{"compound": "PbTiO₃", "space_group": "P2₁/m", "method": "DFT-HSE06", "computed E_gap [eV]": 4.1}
{"compound": "Pb₂ClF₅", "space_group": "I4mm", "method": "vdW-DF3-opt2", "computed E_gap [eV]": 2.2}
{"compound": "BeGaB", "space_group": "F-43m", "method": "DFT-r2SCAN", "computed E_gap [eV]": 0.0}
{"compound": "LaAg2Al2", "space_group": "I4/mmm", "system": "+1% uniaxial strain along [110]", "method": "DFT-HSE06", "computed E_gap [eV]": 0.0}
{"compound": "BaCu₂GeS₃Se", "space_group": "P1", "method": "SCAN0", "computed E_gap [eV]": 2.8}
{"compound": "MgSbS₂I", "space_group": "C2/m", "method": "DFT-r2SCAN", "computed E_gap [eV]": 1.5}
{"compound": "Cd₃ZnO₄", "space_group": "R3m", "method": "PBE0+SOC", "computed E_gap [eV]": 1.8, "measured": "Cd3ZnO4 (alloy, Fm-3m): optical gap = 2.8 eV"}
{"compound": "Cs2ZrF6", "space_group": "P-3m1", "system": "on the lattice of Cs2TiF6", "method": "LDA+U", "computed E_gap [eV]": 7.0}
{"compound": "YHTe₂", "space_group": "P2₁/m", "method": "r2SCAN+D3(BJ)", "computed E_gap [eV]": 1.0}
{"compound": "InAl₃As₄", "space_group": "P4̄3m", "system": "ε_[001] = -1.6%, uniaxial", "method": "DFT-HSE06", "computed E_gap [eV]": 2.1}
{"compound": "HfSb₂", "space_group": "P4/nmm", "system": "shear strain of +6.75% between the [110] and [001] directions", "method": "HISS+SOC", "computed E_gap [eV]": 0.0}
{"compound": "HfNb₂N", "space_group": "P4/nmm", "system": "+3% biaxial strain parallel to (001), zero out-of-plane strain", "method": "r2SCAN+SOC", "computed E_gap [eV]": 0.0}
{"compound": "LiBiS2", "space_group": "R-3m", "system": "-0.75% biaxial strain in the (0001) plane", "method": "r2SCAN+D4", "computed E_gap [eV]": 1.8}
{"compound": "TaAu", "space_group": "Pmmn", "method": "rSCAN", "computed E_gap [eV]": 0.0}
{"compound": "CuAsS₂", "space_group": "Pnma", "method": "DFT-HSE06", "computed E_gap [eV]": 1.1}
{"compound": "PbGe₂SSeTe", "space_group": "I4mm", "method": "r2SCANh+SOC", "computed E_gap [eV]": 0.6}
{"compound": "BF₂", "space_group": "P2₁/c", "system": "at 4 GPa", "method": "PBE0", "computed E_gap [eV]": 7.5}
{"compound": "Ir₂SnPb₃", "space_group": "Pn3̄m", "system": "shear strain of +1.5% between the [001] and [110] directions", "method": "DFT-r2SCAN", "computed E_gap [eV]": 0.0}
{"compound": "NaAlNH", "space_group": "P6₃mc", "method": "r2SCAN+D3(BJ)", "computed E_gap [eV]": 4.0}
{"compound": "K₂CdSnS₄", "space_group": "I4̄2m", "method": "DFT-HSE06", "computed E_gap [eV]": 3.2, "measured": "K2CdSnS4 (monoclinic): band gap = 2.2 eV"}
{"compound": "PdNi3Ge2", "space_group": "P4mm", "method": "HISS", "computed E_gap [eV]": 0.0}
{"compound": "KNaSrSn", "space_group": "F4̄3m", "method": "MS2", "computed E_gap [eV]": 1.0}
{"compound": "MgRh2PtB", "space_group": "P4/mmm", "method": "PBEsol+DMFT", "computed E_gap [eV]": 0.0}
{"compound": "ZrVAs2", "space_group": "P63mc", "method": "DFT-HSE06", "remark": "not the ground state", "computed E_gap [eV]": 0.0}